trirutile Ta2VO6 was studied in WC (remark: not the ground state; doubtful: the gap is so narrow that the bands may be crossed or inverted), where its calculated energy gap equals 0.03 eV. SrMg3PbN4 [P1, no. 1] (ordered Cm structure with 46% unlike-atom pairs) was studied in GGA-PBEsol (remark: doubtful: it relaxed to a cell whose proportions differ from the given one's by over 8%), where its calculated energy gap equals 0.37 eV. Within HSE06, CaAg2PbSSe3 [P1, no. 1] (P = 2 GPa) is found to have a calculated energy gap of 0.00 eV. Within PBEsol+DMFT, ZrRuMnAl [F-43m, no. 216] (under uniaxial strain of +1.6% in the [001] direction) is found to have a calculated energy gap of 0.00 eV. CsBi2 [Fd-3m, no. 227] was studied in r²SCAN, where its calculated energy gap equals 0.00 eV. Measurements on CsBi2 (Fd-3m) find a band gap of 0 eV (a metal, no gap). YBi2Cu3O6 [C2/m, no. 12] was studied in HSE06, where its calculated energy gap equals 2.82 eV. Within TM, WS3 [Pbcn] (at 1.5 GPa) is found to have a calculated energy gap of 0.78 eV. cadmium aluminum oxide (CdAl2O4) [Imma, no. 74] (+1.5% biaxial strain parallel to (001)) was studied in HSE06, where its calculated energy gap equals 3.71 eV. Within GGA-PBEsol, Ta2Ru4CoNi [P4/mmm, no. 123] (-3% uniaxial deformation along [001], cell otherwise fixed) is found to have a calculated energy gap of 0.00 eV. Ga6AlPSb6 [Imm2, no. 44] (-3% biaxial strain parallel to (001)) was studied in HSE06, where its calculated energy gap equals 0.86 eV. Within HSE06, ScAsS4 [I-4, no. 82] (remark: doubtful: it relaxed to a cell whose proportions differ from the given one's by over 8%) is found to have a calculated energy gap of 2.33 eV. Within HSE12s, Cr2Se2ClI [Pmm2] (+3% biaxial strain in the (001) plane, other dimensions held) is found to have a calculated energy gap of 1.06 eV. YNiGe2 [Cmcm] was studied in HSE06, where its calculated energy gap equals 0.00 eV. Pb2LiCuS2F2 [P-4m2, no. 115] (under biaxial strain of -3.6% in the (001) plane, other dimensions fixed) was studied in PBE0-1/3, where its calculated energy gap equals 3.36 eV. manganese(II) pyrovanadate (Mn2V2O7) [C2/c, no. 15] was studied in PBEsol+DMFT, where its calculated energy gap equals 2.12 eV. In the lab, Mn2V2O7 (beta, monoclinic thortveitite-like, C2/m) shows a band gap of 1.75 eV (powder, UV-vis diffuse reflectance). Within B1WC, sodium octafluorotantalate (Na3TaF8) [C2/c, no. 15] (+1% biaxial strain parallel to (100)) is found to have a calculated energy gap of 6.78 eV. CaAlCl5 [C2/c, no. 15] was studied in HSE06, where its calculated energy gap equals 5.37 eV. Within HSE06, Sc3GaAl4N8 [Cm, no. 8] (+1% biaxial strain parallel to (010)) is found to have a calculated energy gap of 4.35 eV. Within vdW-DF-C09, MgZnSe2 [P3m1, no. 156] (under uniaxial strain of +3% in the [0001] direction) is found to have a calculated energy gap of 1.66 eV. Within HSE06, NbCu4 [I4/m, no. 87] is found to have a calculated energy gap of 0.00 eV. Y2Ni3MnGe4 [P-4m2, no. 115] (under biaxial strain of -2.4% in the (001) plane, other dimensions fixed) was studied in r²SCAN, where its calculated energy gap equals 0.00 eV. Ca2MoO4 [I4/mmm, no. 139] (lattice fixed to that of Sr2MoO4) was studied in r²SCAN, where its calculated energy gap equals 0.00 eV. Cu2InBSe4 [C2, no. 5] was studied in r2SCAN0, where its calculated energy gap equals 2.66 eV. HfTi2Cr2N5 [R3m, no. 160] (+1.6% biaxial strain parallel to (0001)) was studied in r²SCAN, where its calculated energy gap equals 0.00 eV. Within HSE06, La4Y2Si3Se3 [C2/m, no. 12] is found to have a calculated energy gap of 0.00 eV. Mn2Ru4SiGe [P4/mmm, no. 123] was studied in HSE06, where its calculated energy gap equals 0.00 eV. Within rVV10, Co3CuAl4 [P3m1, no. 156] (lattice fixed to that of Co3CuIn4) is found to have a calculated energy gap of 0.00 eV. Ti2Rh4Ni2B [I4/mmm, no. 139] was studied in SCAN+rVV10, where its calculated energy gap equals 0.00 eV. Ca3FeRuS8 [R3m, no. 160] was studied in PBEsol+DMFT, where its calculated energy gap equals 0.00 eV. Within GW (G0W0 from r2SCAN), Zn6SSeTe4 [Cm] is found to have a calculated energy gap of 2.31 eV. Ta2Pd3Au4 [C2/m, no. 12] was studied in r²SCAN, where its calculated energy gap equals 0.00 eV. Within HSE06, MgHg3S4 [R3m] (+0.8% biaxial strain in the (0001) plane) is found to have a calculated energy gap of 0.93 eV.